r2SCAN predicts that Al6AsN5 [P31m] has a K_0 of 176 GPa.

PBEsol predicts that Al4AsSb3 [I-42m] (remark: doubtful) has a mean electronic dielectric constant ε_∞ of 11.49 and a polarization-averaged long-wavelength refractive index of 3.389.

r2SCAN gives ScMnFe₃Co [#160] a calculated band gap E_g of 0.00 eV.

r2SCAN gives Fe₄Al₃ [#139] (uniaxial [001] strain of +1.5%) a frequency of the lowest Γ-point optical mode (negative values denote imaginary frequencies) of 133.0 cm⁻¹.

When unstrained In0.8Ga0.2As (alloy, F-43m) is measured, the highest zone-centre phonon is 250 cm⁻¹ (far-infrared reflectivity). PBEsol predicts that ordered In₀.₈Ga₀.₂As [#44] (uniaxial [100] strain of -1%) (remark: without LO-TO splitting) has a highest Γ-point phonon frequency of 244 cm⁻¹.

PBEsol gives CsRbLi₂Se₂ [#99] (remark: without LO-TO splitting) a highest Γ-point phonon frequency of 352 cm⁻¹.

r2SCAN predicts that TaTi₃ [#139] has a ΔH_f of 0.10 eV/atom.

HSE06 predicts that ordered Cs₀.₇₅K₀.₂₅H [#221] has a hole effective mass (harmonic mean over directions) of 0.676 m0, a Voigt–Reuss–Hill shear modulus of 7.56 GPa, a polycrystalline Young's modulus (Hill) of 18.23 GPa, an elastic constant C11 of 23.36 GPa, an elastic constant C12 of 3.83 GPa and an elastic constant C44 of 6.36 GPa.

PET-OMat-S (machine-learned potential) predicts that Zr₂GaN [#166] has a ΔH_f of -1.16 eV/atom.

HSE06 gives ScAu₅ [#123] (in the YAu₅ lattice) a calculated band gap E_g of 0.00 eV.

Stillinger-Weber (force field) predicts that ordered Zn₀.₂₅Cd₀.₇₅S [#215] has a mixing energy relative to ZnS and CdS in the F4̄3m structure of 16.88 meV per atom.

HSE06 gives SrCaRh₄Sn₄ [#65] a ΔH_f of -0.74 eV/atom.

r2SCAN gives Cs₂AlGaF₈ [#139] (remark: doubtful: the cell and its end members may not have kept one structure) a mixing energy relative to CsAlF₄ and CsGaF₄ in the P4/mmm structure of 0.777 meV per atom.

HSE06 gives NiIn [#191] (in the CuIn lattice) a magnetization M of 0.03 μB per atom.

r²SCAN+rVV10 predicts that Ga₄NP₂As [#121] ([110]–[001] shear strain: +5.4%) has a calculated minimum vertical band gap of 0.919 eV.

rev-vdW-DF2 predicts that KZrO3 [C2/m] has a mean atomic volume of 14.5 Å³ per atom.

GW (G0W0 from r²SCAN) gives BeZnCd₄Se₆ [#8] (in the BeZnCd₄S₆ lattice) a calculated band gap E_g of 2.66 eV.

r²SCAN+SOC gives LaThN₂I [#11] (under 1 GPa) a calculated minimum vertical band gap of 2.583 eV.

OFR2 predicts that SrLaPd₆Au₄ [#71] has a ΔH_f of -0.56 eV/atom.

PBEsol gives Mg2Cu3Ge [R-3m] a K_0 of 102 GPa.

PBEsol predicts that NaBHfO₄ [#82] has a Debye temperature from elastic wave velocities of 338.9 K.

PBEsol predicts that LaTaN₂Se [#99] has a hole effective mass (harmonic mean over directions) of 0.362 m0, a Voigt–Reuss–Hill shear modulus of 44.87 GPa, a polycrystalline Young's modulus (Hill) of 118.9 GPa, an elastic constant C11 of 214.1 GPa and an elastic constant C12 of 101.7 GPa.

HISS gives Cd4Br3Cl5 [Pm] a calculated band gap E_g of 4.82 eV.

HSE06 predicts that Sn₂SiGe₃ [#156] has a frequency of the lowest Γ-point optical mode (negative values denote imaginary frequencies) of 45.72 cm⁻¹.